- nickel tungsten molybdenum oxide (Ni2WMoO8) (C2/m): PBE+U max. atomic spin moment m_s 1.800 μB
- monoclinic Li2FeS2O8: PBE+U max. atomic spin moment m_s 3.770 μB [lab value: ordered moment 3.23 μB (for Fe, 1.85 K, neutron powder diffraction)]
- Ni4TiSiO8 (F-43m): GGA-PBEsol max. atomic spin moment m_s 1.514 μB, Voigt-Reuss-Hill Poisson ratio ν_VRH 0.352, speed of sound (longitudinal, polycrystalline) 7.458 km/s, polycrystalline transverse sound velocity 3.565 km/s, θ_D from the mean sound velocity 560.5 K
- strontium manganese tin oxide (SrMnSnO4) (P212121): r²SCAN max. atomic spin moment m_s 4.480 μB